Calculated properties

AlCu2Ca2 (#71) by r2SCAN => magnitude of CQ(Cu) 28.6 MHz, highest ν_NQR(Cu) 14.5 MHz, aluminum electric field gradient (Vzz) 1.30 ×10²¹ V/m², EFG asymmetry parameter η at the Al site 0.18, magnitude of CQ(Al) 4.60 MHz, highest ν_NQR(Al) 1.37 MHz
PbFCl-type strontium fluorochloride by r2SCAN => incompressibility 54 GPa; vs measured: bulk modulus = 61 GPa
Ga2CuCa8 (#12) by r2SCAN => 450 nm reflectance 55 %, 550 nm reflectance 53 %, 633 nm reflectance 55 %, 650 nm reflectance 56 %
GaTlFr2F6 (#225) by r2SCAN => volume 19.7 Å³/atom
Rh2CuIn (Fm-3m) by r2SCAN => volume 14.6 Å³/atom
C7H19IN2 (#4) by r2SCAN+rVV10 => volume 9.1 Å³/atom
InMg4Ba5 (#123) by r2SCAN => λ at the reflectance dip 700 nm, reflectance at the dip 49 %
Ce2YRu2 (C2/c) by r2SCAN => formation enthalpy -0.42 eV/atom
Zn5Cu4Sr2 (#12) by r2SCAN => width of the hyperbolic frequency range 0.00 eV, mean interband ε″ (800–2500 nm) 52
SnMgK2Se4 (#121) by r2SCAN+rVV10 => VB1–VB2 splitting 0.00 eV
Zn2Ag3Sr2 (#12) by r2SCAN => closest Ag–Zn contact distance 2.69 angstrom, closest Sr–Zn contact distance 3.20 angstrom
PdSb3 (#204) by r2SCAN+rVV10 => closest Pd–Sb contact distance 2.69 angstrom
Hg2Er (#191) by r2SCAN => shear modulus 33.7 GPa, Young's modulus of elasticity 88.4 GPa, ν 0.31, density 13.6 g/cm³, modulus of hydrostatic compression 74.3 GPa, universal elastic anisotropy (AU) 0.31
Pb3Si2O7 (#167) by r2SCAN => average QTAIM atomic volume of Pb 25.5 Å^3, average QTAIM atomic volume of Si 2.8 Å^3, average QTAIM atomic volume of O 15.7 Å^3
Nb14RuPt (Cmmm) by r2SCAN => formation enthalpy -0.17 eV/atom
U2BaS5 (#14) by r2SCAN => μ_0M_s 0.24 T
Bi2CrSc6 (#189) by r2SCAN => Sc 3d orbital occupancy per atom 1.8, barycentre of the filled part of the Sc 3d band referenced to the Fermi energy -1.30 eV, Cr 3d orbital occupancy per atom 5.1, barycentre of the filled part of the Cr 3d band referenced to the Fermi energy -1.72 eV, Bi 6s orbital occupancy per atom 1.7, barycentre of the filled part of the Bi 6s band referenced to the Fermi energy -11.51 eV
In5PtRh4 (#123) by r2SCAN => formation enthalpy -0.51 eV/atom
Ga5Au3Ba2 (#72) by r2SCAN => barium electric field gradient (Vzz) 3.68 ×10²¹ V/m², EFG asymmetry parameter η at the Ba site 0.23, magnitude of CQ(Ba) 21.0 MHz, highest ν_NQR(Ba) 10.6 MHz
IrNb2Ti3 (#65) by r2SCAN => N(EF) 1.03 per eV per atom
Co2CuAgF8 (#65) by r2SCAN+U => on-site magnetic moment m_Ag -0.38 μ_B, on-site magnetic moment m_Cu -0.93 μ_B, on-site magnetic moment m_Co 2.59 μ_B
TiY2Tl2S6 (#12) by r2SCAN+rVV10 => average QTAIM atomic volume of Tl 30.1 Å^3, average QTAIM atomic volume of Y 14.2 Å^3, average QTAIM atomic volume of Ti 9.2 Å^3, average QTAIM atomic volume of S 29.6 Å^3
Sr2Cu2ZnO2S2 (I4/mmm) by r2SCAN => bulk/shear modulus ratio 1.84, longitudinal wave velocity 5.29 km s⁻¹, S-wave velocity VS 2.97 km s⁻¹, Debye velocity 3.31 km s⁻¹, Debye temperature 393 K, minimum lattice thermal conductivity κ_min 1.0 W/(m K)
C15H18ClNO (#2) by r2SCAN+rVV10 shifted to the HSE06 gap => n(0) 1.73, clamped-ion dielectric permittivity ε(∞) 2.98, refractive index at a wavelength of 589 nm 1.76, long-wavelength birefringence 0.226, birefringence (λ = 589 nm) 0.253, Abbe's number 30
C10H5BrCl2N2 (#4) by r2SCAN+rVV10 => VB1–VB2 splitting 0.09 eV
orthorhombic CsPbCl3 (Pnma) by r2SCAN+rVV10 => bandgap pressure coefficient αP -79.6 meV/GPa, theoretical band gap volume deformation potential 1.81 eV, theoretical direct-gap volume deformation potential aV 1.81 eV, modulus of hydrostatic compression 22.8 GPa; vs measured: bulk modulus = 25.4 GPa (3D perovskite, single crystal, equation-of-state fit to published single-crystal X-ray data)
CaMgCu2Si2 (P-3m1) by r2SCAN => CIE 1976 lightness 68, colour parameter a* -3, b* value -9, colour coordinate C* (CIELAB) 9
GaAuCu2 (#59) by r2SCAN => electronic density of states N(EF) with SO coupling 0.30 per eV per atom
SnBi3Cs3S8 (#166) by r2SCAN+rVV10 => normalized first moment of the occupied Sn 5s projected density of states about the VBM -7.63 eV, Sn 5p orbital occupancy per atom 2.0, S 3p orbital occupancy per atom 4.8, normalized first moment of the occupied S 3p projected density of states about the VBM -1.87 eV
AgNaF5 (#15) by r2SCAN => 450 nm reflectance 36 %, 550 nm reflectance 38 %, 633 nm reflectance 39 %, 650 nm reflectance 39 %
NiBaH6 (#166) by r2SCAN => Ba 5p orbital occupancy per atom 6.0, normalized first moment of the occupied Ba 5p projected density of states about the VBM -11.01 eV, Ni 3d orbital occupancy per atom 8.7, normalized first moment of the occupied Ni 3d projected density of states about the VBM -1.33 eV, H 1s orbital occupancy per atom 1.3, normalized first moment of the occupied H 1s projected density of states about the VBM -1.92 eV
VSrO3 (#127) by r2SCAN+U => average Bader charge of Sr 1.63 e, average Bader charge of V 2.20 e, average Bader charge of O -1.28 e